DFT results

According to r2SCAN+U, triclinic TcFeF7 (P-1) has a volume of 12.4 Å³/atom.
At the r2SCAN+rVV10 level, Na3TlBr4 (R-3m) shows a volume of 28.0 Å³/atom.
At the r2SCAN+rVV10 level, stannite-type SnMnCu2Se4 shows a volume of 23.3 Å³/atom.
According to r²SCAN, tetragonal Pd4Co (I4/m) has a volume of 14.4 Å³/atom.
According to r2SCAN+rVV10, rhombohedral ordered PbSe0.25S0.75 (R-3m) has a volume of 26.9 Å³/atom.
At the r2SCAN+D4 level, La(OH)3 (Imm2) shows a volume of 10.2 Å³/atom.
At the r²SCAN level, tetragonal TcSrSbF (P4/nmm) shows a volume of 20.8 Å³/atom.
According to r²SCAN, Sr2GaMoO6 (R-3) has a volume of 12.1 Å³/atom.
According to HSEsol, monoclinic InCd2AgS4 (Cm) has a volume of 24.3 Å³/atom.
According to r²SCAN, cubic InScCs2F6 (Fm-3m) has a volume of 20.2 Å³/atom.
According to PBE, orthorhombic Ni2ReNbB2 (Pmn21) has a volume of 10.6 Å³/atom.
According to HSE06, LiBa4Bi3O12 (Im-3m) has a volume of 15.2 Å³/atom.
According to r2SCAN+rVV10, monoclinic BiBO3 (P21) has a volume of 13.0 Å³/atom. When BiBO3 (P21/c) is measured, the volume is 13.07 Å³/atom (diffraction).
According to r²SCAN, hexagonal VCsI3 (P63/mmc) has a volume of 40.1 Å³/atom. Experiment gives VCsI3 (P63/mmc) a volume of 38.72 Å³/atom (diffraction).
According to r²SCAN, tetragonal Zn4Sm3Li9 (P4/mmm) has a volume of 21.4 Å³/atom.
According to r2SCAN+U+rVV10, triclinic MnCl2 (P-1) has a volume of 22.3 Å³/atom.